How well do first-principles methods describe olivine-type LiCoPO4?

Volume. In the lab it is 10.16 Å³/atom (298 K, diffraction). Calculations give 10.13 Å³/atom with r²SCAN+U, 10.18 Å³/atom with PBE, 10.01 Å³/atom with r²SCANh, 9.849 Å³/atom with rev-vdW-DF2, 10.16 Å³/atom with PBE+U, 10.18 Å³/atom with SevenNet-0 (machine-learned potential) and 10.16 Å³/atom with HSE06.

Net moment. Experiment gives 0.5143 μB (saturation moment per atom, olivine, orthorhombic, along b, pulsed-field magnetization). Calculations give 0.429 μB/atom with LDA, 0 μB/atom with PBE+U, 0 μB/atom with r²SCAN, 0 μB/atom with r²SCAN+U, 0 μB/atom with HSE06, 0.429 μB/atom with revPBE, 0 μB/atom with r²SCANh, 0.429 μB/atom with rev-vdW-DF2 and 0.429 μB/atom with PBE.

Néel temperature. Experiment gives 23 K (olivine). Calculations give 18 K with r²SCAN+U.